Calculated properties

We ran HSE06@PBE on Mg4CdZnAs4 [Pm] (-0.5% biaxial strain in the (100) plane) and found that its theoretical min. direct gap is 1.118 eV.
We ran PBE+D3(BJ) on hexagonal silver chloride (AgCl) [P6_3mc, #186] and found that its average volume per atom is 26.9 Å3/atom. In the lab, AgCl (Fm-3m) shows a volume of 21.33 Å³/atom (diffraction).
When hexagonal ordered W0.5Mo0.5O2 [P-6m2, #187] is calculated with r²SCAN+rVV10 (remark: doubtful: it includes the strain energy of another functional's geometry), the ΔH_f is -2.10 eV per atom.
When In2GaAlN4 [P3m1] (at 9 GPa) is calculated with revPBE, the average volume per atom is 13.1 Å3/atom.
We ran MACE-MPA-0 (machine-learned potential) on SrInAl2As [P3m1] (remark: without LO-TO splitting) and found that its highest Γ-point phonon frequency is 219 1/cm.
We ran PBE on tetragonal Fe6Cd2CN [P4/mmm, #123] and found that its magnetization M is 1.24 Bohr magnetons per atom.
We ran PBE on hexagonal germanium telluride (GeTe) [P6_3mc, #186] and found that its theoretical min. direct gap is 1.231 eV.
When a 2D sheet of ordered W0.5Mo0.5Se2 is calculated with HSE06, the theoretical min. direct gap is 1.921 eV.
We ran SevenNet-l3i5 (machine-learned potential) on monoclinic InGaAlAs3 [Cm, #8] (uniaxial ε_[001] = +1%, ε_⊥ = 0) and found that its strain energy per atom is 0.656 meV atom⁻¹ and its uniaxial stress (tension positive) is 0.821 GPa.
When a 2D sheet of molybdenum disulfide (MoS2) is calculated with GFN1-xTB (tight binding), the theoretical min. direct gap is 1.412 eV.
We ran PBEsol on monoclinic ordered Zr0.5Hf0.5H2 [C2/m, #12] and found that its DOS at the Fermi level is 0.185 states/eV per atom.
We ran LDA on cubic Tl2TeCl6 [Fm-3m, #225] (+2% [001] uniaxial strain) and found that its lowest ω_opt(Γ) (< 0 if imaginary) is -51.46 1/cm.
We ran PBEsol+D3 on monoclinic silver diphosphide (AgP2) [P2_1/c, #14] and found that its theoretical min. direct gap is 0.716 eV.
When tetragonal MoWO5 [I4mm, #107] (P = 5 GPa) is calculated with PBE, the lattice parameter a is 5.250 Å, the c-axis lattice parameter is 8.794 Å, the theoretical density is 4.930 g/cm3, the average nearest-neighbor distance is 1.864 Å, the minimum first-shell distance around O is 1.825 Å and the maximum distance from O to its first-shell neighbors is 1.896 Å.
We ran PBE on monoclinic PdCrO2 [C2/m, #12] and found that its minimum first-shell distance around Pd is 2.027 Å and its maximum distance from Pd to its first-shell neighbors is 2.027 Å.
When Sr2CaF6 [Immm] (+2.4% biaxial strain in the (001) plane) is calculated with PBEsol, the lattice parameter a is 4.094 Å, the lattice parameter b is 5.793 Å, the c-axis lattice parameter is 11.71 Å, the theoretical density is 3.937 g/cm3, the average nearest-neighbor distance is 2.409 Å and the minimum first-shell distance around F is 2.365 Å.
When zinc blende hafnium carbide is calculated with PBEsol, the ν_H is 0.437. When HfC (Fm-3m) is measured, the Poisson's ratio is 0.17 (298 K).
When cubic ScNi2In [Fm-3m, #225] is calculated with PBE, the mean density of states in a window of roughly ±0.2 eV centred on E_F is 0.639 states/eV per atom, the mean Fermi speed is 4.824 10⁵ m/s, the shear modulus (VRH average) is 52.37 GPa, the Hill-averaged Young's modulus is 137.0 GPa, the elastic stiffness coefficient c11 is 163.1 GPa and the elastic stiffness coefficient c12 is 96.59 GPa.
We ran MACE-MPA-0 (machine-learned potential) on C5SnN8 [I-4] and found that its average volume per atom is 9.8 Å3/atom.
We ran r2SCAN on tetragonal barium titanate [P4mm, #99] (uniaxial ε_[100] = +1%, ε_⊥ = 0) and found that its average nearest-neighbor distance is 2.099 Å, its minimum first-shell distance around Ti is 1.841 Å and its maximum distance from Ti to its first-shell neighbors is 2.015 Å.
When HfSnO4 [P4/mmm] is calculated with PBEsol, the ΔH_f is -2.55 eV per atom.
When trigonal germanium diselenide (GeSe2) [P-3m1, #164] is calculated with PBE+D3(BJ) (remark: without LO-TO splitting), the highest Γ-point phonon frequency is 275 1/cm.
When orthorhombic ordered Mg0.5Zn0.5O [Cmmm, #65] (starting from Cmmm polymorph 1) is calculated with rigid-ion Morse (force field), the average volume per atom is 12.4 Å3/atom.
We ran PET-MAD-S 1.6 (machine-learned potential) on Ga2AlAs2Sb [I-4m2] (+1% biaxial strain in the (001) plane, other dimensions held) and found that its lowest ω_opt(Γ) (< 0 if imaginary) is 70.76 1/cm.